Simulation summary

- Ga1 In2 O6 Sc1 (space group #146): GGA-PBEsol volume 12 Å³/atom
- zinc-blende ZnTe: PBEsol+D3(BJ) volume 28 Å³/atom [measured: volume 28.08 Å³/atom (diffraction)]